compound, space group, functional, result, observed
PbO, R3, HSE06, computed least direct gap 3.06 eV, "PbO (P4/nmm): smallest direct gap = 2.84 eV (300 K, optical absorption)"
O4 Rb1 V1 Zn1, P6_3, PBE, net moment 0.00 μB per atom, -
Bi1 Cd3 I3, R3m, r²SCAN+rVV10, energy of formation -0.39 eV per atom, -
BiSeCl (bismuth selenochloride), Pnma, r²SCAN+rVV10, volume 27.9 Å³ per atom, -
Ca1 Mg5 P4, P-3m1, HSE06, computed band gap 1.95 eV, -
Cd1 S2 Zn1, Pna2_1, r²SCAN+rVV10, volume 22.0 Å³ per atom, -
CrSnO(BO3), Pnma, r2SCAN, net moment 0.00 μB per atom, -
Ce1 Rh1 Tl5, P4/mmm, r2SCAN, energy of formation -0.26 eV per atom, -